First-principles data

DFT-r2SCAN gives Au₅Ag [Cmmm] (remark: without LO-TO splitting) a highest phonon wavenumber at q = 0 (without LO–TO splitting) of 146 1/cm.

HISS gives Sn5GeAs6 [Cm] a computed band gap of 0.75 eV.

PET-OMAD-S (machine-learned potential) gives Cd₃SnS₃Se [R3m] a heat of formation of -0.50 eV atom⁻¹.

DFT (LDA) predicts that MgHgS2 [P-4m2] has a wavenumber of the lowest-lying optical phonon at the Brillouin zone centre (negative if imaginary) of 54.60 1/cm.

DFT-PBEsol predicts that Ti₂MoAl₅ [I4/mmm] has a bulk modulus of 132 GPa.

DFT-r2SCAN gives ordered K₀.₅Na₀.₅ZnAs [P3̄m1] a mean atomic volume of 23.8 A^3/atom.

DFT-PBEsol gives chalcopyrite copper indium sulfide (-1.5% (001) biaxial strain) (remark: without LO-TO splitting) a highest phonon wavenumber at q = 0 (without LO–TO splitting) of 326 1/cm. Experimentally, unstrained CuInS2 (I-42d) has a highest zone-centre phonon of 328 cm⁻¹ (infrared spectroscopy).

DFT-HSE06 gives MgHg₂Te₃ [P3m1] a computed smallest valence-to-conduction band gap at the same k-point of 0.586 eV and a reciprocal of the direction-averaged inverse hole effective mass of 0.121 mₑ.

PET-MAD-S 1.6+D3(BJ) (machine-learned potential) predicts that Te₄Sb₃AsBr₄ [Cm] has a mean atomic volume of 32.9 A^3/atom.

HSE06+D3(BJ) predicts that AsSe₅F [P1] has a bulk modulus of 16 GPa.

DFT-r2SCAN predicts that LaBN₂ [R3̄m] (-2.25% biaxial strain in (101̄0), no Poisson relaxation) has an E(ε) − E(0) of 14.93 meV atom⁻¹ and a mean biaxial stress (tension positive) of -6.332 GPa.

SevenNet-0 (machine-learned potential) predicts that InNbO4 [F-43m] (on the lattice of YNbO4) (remark: without LO-TO splitting) has a highest phonon wavenumber at q = 0 (without LO–TO splitting) of 870 1/cm. In the lab, unstrained InNbO4 (P2/c) shows a highest zone-centre phonon of 817 cm⁻¹ (powder, Raman spectroscopy).

DFT-HSE06 gives ordered Mg₀.₅Zn₀.₅SiSb₀.₅P₁.₅ [P1] a mean atomic volume of 21.9 A^3/atom.

TPSS predicts that MgSiSb₂ [Cm] (remark: doubtful: it includes the strain energy of another functional's geometry) has a heat of formation of 0.01 eV atom⁻¹.

HISS predicts that ZnCdS2 [P-4m2] has a computed band gap of 3.03 eV.

DFT-PBEsol gives WVIr₂ [P4/mmm] a C13 of 237.0 GPa, a C33 of 506.0 GPa, a C44 of 201.7 GPa, a polarization-averaged intraband plasma energy of 7.161 eV, an ab-plane unscreened plasma frequency of 7.514 eV and a c-axis unscreened plasma energy of 6.395 eV.

MACE-MPA-0 (machine-learned potential) predicts that TaNb₂Co₂Mo [Cmmm] (lattice fixed to that of TaNb₂W₂Mo) (remark: without LO-TO splitting) has a highest phonon wavenumber at q = 0 (without LO–TO splitting) of 142 1/cm.

PET-OMAD-S (machine-learned potential) predicts that InGa₂N₃ [Imm2] has a mean atomic volume of 12.6 A^3/atom.

optB88-vdW gives Cs₂SeI₄ [I4/mmm] (+1.2% (001) biaxial strain) (remark: without LO-TO splitting) a highest phonon wavenumber at q = 0 (without LO–TO splitting) of 140 1/cm.

r2SCAN+SOC predicts that kesterite Ag₂ZnSnTe₄ (remark: doubtful: the gap is so narrow that the bands may be inverted) has a reciprocal of the direction-averaged inverse hole effective mass of 0.075 mₑ.

rSCAN predicts that GaSeF [C2/m] (remark: doubtful: it includes the strain energy of another functional's geometry) has a heat of formation of -1.57 eV atom⁻¹.

DFT-PBEsol gives TaMoSi [Cmcm] a mean atomic volume of 15.4 A^3/atom.

DD-r2SCANH gives Lu₃O₄Br [P4/mmm] (lattice fixed to that of La₃O₄Br) a computed band gap of 4.38 eV.

DFT (LDA) predicts that TaAu₂ [I4/mmm] has an electronic density of states near the Fermi level (within about 0.2 eV) of 0.684 states/eV per atom and an average Fermi velocity of 3.867 10⁵ m/s.

PET-OMat-S (machine-learned potential) predicts that Cd₃In₃Bi₃SeS₂ [Cm] has a bulk modulus of 34 GPa.

AK13 predicts that KInSiGeO₆ [C2] has a direction-averaged optical dielectric constant of 2.871 and a n_avg (long-wavelength limit, mean over directions) of 1.694.

DFT-HSE06 gives NaAlAsH [P6₃mc] a computed smallest valence-to-conduction band gap at the same k-point of 3.350 eV.

DFT-HSE06 gives Ni₂AuSn₂ [P3m1] (P = 9 GPa) a mean atomic volume of 15.8 A^3/atom.

PBEsol+D3 predicts that Sr₂HgP₂ [I4/mmm] has a C11 of 75.17 GPa, a C12 of 30.61 GPa, a C13 of 5.85 GPa, a C33 of 98.35 GPa and a C44 of -3.00 GPa.

mBJ predicts that CsKNa2Te2 [P4mm] has a computed smallest valence-to-conduction band gap at the same k-point of 3.542 eV.

TPSSh predicts that AlGa2P2Sb [Cm] (+2% biaxial strain in the (100) plane, other dimensions held) has a computed smallest valence-to-conduction band gap at the same k-point of 1.549 eV.

DFT-PBEsol predicts that CaLa3 [P-6m2] (on the lattice of CaY3) has an electronic density of states near the Fermi level (within about 0.2 eV) of 1.527 states/eV per atom, a polarization-averaged intraband plasma energy of 3.408 eV, an ab-plane unscreened plasma frequency of 3.915 eV, a c-axis unscreened plasma energy of 2.048 eV, a (ρλ)_avg over directions of 13.80 10⁻¹⁶ Ω m² and a bulk resistivity × MFP, basal plane of 10.72 10⁻¹⁶ Ω m².